Computed values

At the DFT (PBEsol) level, cubic magnesium monoxide (Fm-3m, cubic) shows an average volume per atom of 9.4 Å³/atom. In the lab, MgO (Fm-3m) shows a volume of 9.31 Å³/atom (296 K, diffraction). At the DFT (LDA) level, rhombohedral Ti2Pb3C3Sn2 (R3m, rhombohedral) shows an average volume per atom of 19.8 Å³/atom. At the DFT (r2SCAN) level, monoclinic Ge2Sb2S5 (Cm, monoclinic) shows an average volume per atom of 24.0 Å³/atom. At the MACE-MPA-0 (machine-learned potential) level, trigonal SnGeSi4 (P3m1, trigonal) (+1.5% uniaxial strain parallel to [1-100]) shows an average volume per atom of 23.4 Å³/atom. According to DFT (LDA), Ce2SnS5 (Pbam) has an average volume per atom of 20.3 Å³/atom. According to DFT (PBEsol), tetragonal Ti-Co-Al compound TiCo2Al (P4/mmm, tetragonal) has an average volume per atom of 12.0 Å³/atom. According to DFT (r2SCAN), monoclinic calcium cadmium copper oxide (Ca3CdCu2O6) (P2/m, monoclinic) has an average volume per atom of 12.5 Å³/atom. At the PET-MAD-S 1.6 (machine-learned potential) level, cubic Li-Al-Pt-Sn compound LiAlPtSn (F-43m, cubic) shows an average volume per atom of 16.1 Å³/atom.